DFT results

orthorhombic BaSi<sub>2</sub> (Pnma), -2% uniaxial strain along [010] by r2SCAN => average volume per atom 29.3 A^3/atom; vs measured: unstrained BaSi2 (Pnma): volume = 29.03 Å³/atom (diffraction)
Sc3Zr (Pmm2) by optB88-vdW => theoretical band gap 0.00 eV
TiMo2Pt (Ama2) by PET-MAD-S 1.6 (machine-learned potential) => formation energy from the elements -0.38 eV per atom
RbLiI<sub>2</sub> (Cmcm) by LDA (remark: without LO-TO splitting) => highest-frequency Γ mode without LO–TO splitting 339 1/cm